Simulation summary

- Pd<sub>13</sub>Tl<sub>3</sub> (Im-3m): r2SCAN E<sub>f</sub> -0.16 eV/atom
- SmNi2Sn2 (P4/nmm): r2SCAN (remark: 4f moments left out) net spin moment 0.00 Bohr magnetons per atom
- CsTcO<sub>4</sub> (Pnma): derived from HSE06, and from the study of self-trapping (r2SCAN, with the carrier's self-interaction removed) computed energy gap minus the level depth of the self-trapped hole polaron 2.67 eV
- HfO2: the (−111) surface of monoclinic HfO2 with 1 N, 1 O and 2 H added, structure 43c9a4: PBEsol E<sub>rel</sub> (start = 0) -4.85 eV
- BaCuC (C2/m), (201) surface: r2SCAN surface energy per unit area 0.47 J/m^2
- Sc2Co3Si5 (P4/mnc): r2SCAN E<sub>f</sub> -0.66 eV/atom
- GaP with 5×10¹⁶ cm⁻³ Mg at +0.6% strain: effective-mass theory with HSE06 parameters and dopant level dopant ionisation energy 43.5 meV, r<sub>rms</sub> 2.55 nm
- RbLuO<sub>2</sub> (R-3m): GW (G0W0@r2SCAN) computed electronic band gap 5.82 eV
- TlCaI<sub>3</sub> (Cmcm), (011) surface: r2SCAN+rVV10 surface energy per unit area 0.24 J/m^2
- Rb<sub>3</sub>Cu<sub>4</sub>Se<sub>4</sub> (C2/m): PBE computed electronic band gap 0.00 eV
- Ni2Ga3 (P-3m1): PET-OMat, on slabs that it relaxed and DFT didn't area-weighted surface energy ⟨γ⟩ from the Wulff construction (MLIP-relaxed slabs, no DFT relaxation) 1.23 J/m^2, percentage of total facet area on the dominant form of the equilibrium habit, from slabs relaxed by a machine-learned force field (MLFF) alone 37 %, Wulff shape flatness (slabs relaxed with an MLIP only) 1, elongation of the equilibrium crystal habit, based on surface slabs optimised with a machine-learned potential alone 1.12, Wulff shape sphericity from slabs relaxed only with a machine-learned potential 0.94
- Ga<sub>2</sub>S<sub>3</sub> (Cmc2<sub>1</sub>): r2SCAN+rVV10 computed electronic band gap 2.07 eV [expt.: Ga2S3 (monoclinic, Cc): band gap = 3.05 eV (single crystal, 300 K, thermoreflectance)]
- C: diamond with 1 Si added and 2 C removed, structure 7636f7: PBEsol E<sub>rel</sub> (start = 0) -4.62 eV
- Li<sub>3</sub>AgTe<sub>2</sub> (Cmcm): HSE06 computed minimum vertical gap between the valence and conduction bands 2.52 eV
- Rh<sub>3</sub>Pd/Ru(0001) (ε = −0.8%): RPBE ε<sub>d</sub> -1.82 eV, min. ΔE<sub>ex</sub> with the 2nd layer 0.55 eV, OH adsorption energy minus the scaling prediction -0.06 eV
- LiLa<sub>2</sub>VO<sub>6</sub> (R-3), (0001) surface: r2SCAN surface energy per unit area 0.83 J/m^2
- BiBr<sub>3</sub> (C2/m): HSE06+D3 cell volume per atom 34.2 Å^3/atom [expt.: volume = 36.37 Å³/atom (diffraction)]
- RbLiF2 (C2/c): r2SCAN cell volume per atom 15.6 Å^3/atom [expt.: volume = 15.92 Å³/atom (diffraction)]
- alpha-YSF: r2SCAN elastic shear modulus 61 GPa, Young's modulus E 155 GPa
- LiPtIn<sub>2</sub> (Fm-3m), (110) surface: r2SCAN surface energy per unit area 0.74 J/m^2
- TlCu<sub>4</sub>Se<sub>3</sub> (P4/mmm), temperature: 300: PET-MAD, anharmonic (SCPH), static frequency at 300 K, on a structure that the potential relaxed and DFT didn't static frequency of the lowest-lying zone-centre optic mode at room temperature by SCPH with a machine-learning interatomic potential 26 1/cm
- CaPb<sub>2</sub>I<sub>6</sub> (I-4m2), start: r²SCAN: GW (G0W0@r2SCAN) computed electronic band gap 2.86 eV
- Sr<sub>2</sub>CaTeO<sub>6</sub> (C2/m): r2SCAN E<sub>f</sub> -2.61 eV/atom
- BN: monolayer hexagonal BN with 1 O added, and 2 B and 1 N removed, structure 0bafca: r2SCAN E<sub>rel</sub> (start = 0) -1.07 eV